Ni2CrS4 (space group Imma, #74); DFT-r2SCAN; V/N: 16.0 Å3/atom
Ba2Zn2ClF7 (space group P2_1/m, #11); DFT-HSE06; V/N: 16.1 Å3/atom; vs observed: volume 15.92 Å³/atom (diffraction)
FeCo4Ga3 (space group P4/mmm, #123); DFT-r2SCAN; V/N: 11.6 Å3/atom
SrCd4Sn2 (space group Cmmm, #65); DFT-r2SCAN; V/N: 26.3 Å3/atom